Simulation summary

1. Hf₂Ta₂CN₃ (Cmmm), cell parameters taken from Hf₂Zr₂CN₃: hybrid DFT (HSE06) DOS near E_F (about ±0.2 eV) 0.273 states/eV per atom
2. ScZrRuFe (F4̄3m): MN12-L DOS near E_F (about ±0.2 eV) 0.432 states/eV per atom, mean carrier speed at the Fermi energy 6.353 10⁵ m/s
3. La₇Tl (Fm3̄m): DFT (r2SCAN) DOS near E_F (about ±0.2 eV) 1.340 states/eV per atom
4. TaMnIrNi (Pmmm), cell parameters taken from VMnIrNi: PBEsol+SOC DOS near E_F (about ±0.2 eV) 0.868 states/eV per atom, largest on-site spin moment 1.970 μ_B, largest single-atom μ_orb (magnitude) 0.026 μ_B
5. In₃Te (R3̄m): DFT-PBEsol DOS near E_F (about ±0.2 eV) 0.394 states/eV per atom, mean carrier speed at the Fermi energy 9.805 10⁵ m/s, Drude plasma energy ħω_p averaged over directions 6.383 eV, c-axis unscreened plasma energy 6.658 eV, direction-averaged ρλ 13.10 10⁻¹⁶ Ω m², basal-plane resistivity scaling figure of merit (ρ_0λ) 13.65 10⁻¹⁶ Ω m²
6. MnCuZn6 (P4/mmm), +2% biaxial strain in the (001) plane: PBEsol+SOC DOS near E_F (about ±0.2 eV) 0.301 states/eV per atom, largest on-site spin moment 3.124 μ_B, largest single-atom μ_orb (magnitude) 0.012 μ_B
7. NbMoCu (P4/nmm): TM DOS near E_F (about ±0.2 eV) 0.816 states/eV per atom
8. In₄AlPSb₄ (R3m): LAK DOS near E_F (about ±0.2 eV) 0.034 states/eV per atom
9. AuAg (I4₁/amd): DFT-PBEsol DOS near E_F (about ±0.2 eV) 0.278 states/eV per atom, mean carrier speed at the Fermi energy 11.78 10⁵ m/s, Drude plasma energy ħω_p averaged over directions 8.223 eV, free-carrier plasma energy in the ab plane 7.973 eV, c-axis unscreened plasma energy 8.702 eV, direction-averaged ρλ 9.429 10⁻¹⁶ Ω m²; vs measured: Au0.5Ag0.5 (alloy, Fm-3m): plasma energy 9.02 eV (film, Drude term of a Drude plus two-critical-point model)
10. TiCuAl₂ (Fm3̄m): N12 DOS near E_F (about ±0.2 eV) 0.903 states/eV per atom, mean carrier speed at the Fermi energy 2.749 10⁵ m/s
11. HfTe₄ (P4/mcc): vdW-DF-cx DOS near E_F (about ±0.2 eV) 0.274 states/eV per atom
12. HfC₂ (P6/mmm), cell parameters taken from HfB₂: WC DOS near E_F (about ±0.2 eV) 0.310 states/eV per atom, mean carrier speed at the Fermi energy 8.068 10⁵ m/s
13. Ti₃Au₂Ga (P4/mmm), cell parameters taken from Ti₃Pt₂Ga: DFT (r2SCAN) DOS near E_F (about ±0.2 eV) 0.946 states/eV per atom, Drude plasma energy ħω_p averaged over directions 5.343 eV, free-carrier plasma energy in the ab plane 6.118 eV, direction-averaged ρλ 7.929 10⁻¹⁶ Ω m², basal-plane resistivity scaling figure of merit (ρ_0λ) 5.997 10⁻¹⁶ Ω m², product of resistivity and electron mean free path along the c direction 22.30 10⁻¹⁶ Ω m²
14. Ti₂S (P6₃/mmc), cell parameters taken from Hf₂S: DFT (r2SCAN) DOS near E_F (about ±0.2 eV) 0.938 states/eV per atom
15. Hf₂MoCN₂ (Imm2): rMS-RPBEl DOS near E_F (about ±0.2 eV) 0.373 states/eV per atom
16. Ti₃Si₂ (P4/mbm): HISS DOS near E_F (about ±0.2 eV) 0.512 states/eV per atom
17. BaCaZn₂Ga₂ (P3̄m1): optB88-vdW DOS near E_F (about ±0.2 eV) 0.448 states/eV per atom
18. Sc6Ga2O (Fm-3m), on the lattice of Sc6Al2O: hybrid DFT (HSE06) DOS near E_F (about ±0.2 eV) 0.840 states/eV per atom
19. SrLaZn2Si2 (P-3m1): optB88-vdW (remark: doubtful: the average over energy may be far from the value at the Fermi level itself, and can even change the other way) DOS near E_F (about ±0.2 eV) 0.405 states/eV per atom
20. CaAg2AlS4 (I-42m): PBEsol+D3(BJ)+SOC (remark: doubtful: the average over energy may be far from the value at the Fermi level itself, and can even change the other way) DOS near E_F (about ±0.2 eV) 0.331 states/eV per atom
21. BaGa₃Al (I4mm): WC DOS near E_F (about ±0.2 eV) 0.308 states/eV per atom
22. ZrReSe3Te (P3m1), at 4 GPa: DFT (LDA) DOS near E_F (about ±0.2 eV) 0.712 states/eV per atom
23. ReSSe (C2/m): r²SCAN+rVV10 DOS near E_F (about ±0.2 eV) 0.734 states/eV per atom
24. Nb2CrRu (Fm-3m): vdW-DF-C09 DOS near E_F (about ±0.2 eV) 0.513 states/eV per atom
25. MgAg3B (P63/mmc), on the lattice of MgRh3B: DFT-PBEsol DOS near E_F (about ±0.2 eV) 0.197 states/eV per atom
26. Ni₂CuAl (Pmmm): DFT (LDA) DOS near E_F (about ±0.2 eV) 0.350 states/eV per atom, mean carrier speed at the Fermi energy 5.290 10⁵ m/s
27. LuRhPtAu (Pmmm), on the lattice of ScRhPtAu: DFT-PBEsol DOS near E_F (about ±0.2 eV) 0.741 states/eV per atom, mean carrier speed at the Fermi energy 3.495 10⁵ m/s
28. BaInGa₃ (I4̄m2), +1% biaxial strain parallel to (001): hybrid DFT (HSE06) DOS near E_F (about ±0.2 eV) 0.229 states/eV per atom, E(ε) − E(0) 1.227 meV atom⁻¹, mean biaxial stress (tension positive) 0.813 GPa
29. LaYOs₄ (F4̄3m): hybrid DFT (HSE06) DOS near E_F (about ±0.2 eV) 0.766 states/eV per atom
30. V₃W₅ (P4/mmm), cell parameters taken from Ta₃W₅: r²SCAN+SOC DOS near E_F (about ±0.2 eV) 0.630 states/eV per atom
31. Hf₂Zr₂CN₃ (Pmmm): OFR2 DOS near E_F (about ±0.2 eV) 0.302 states/eV per atom
32. V₂MoAu (P4/nmm): r²SCAN+D3(BJ) DOS near E_F (about ±0.2 eV) 0.736 states/eV per atom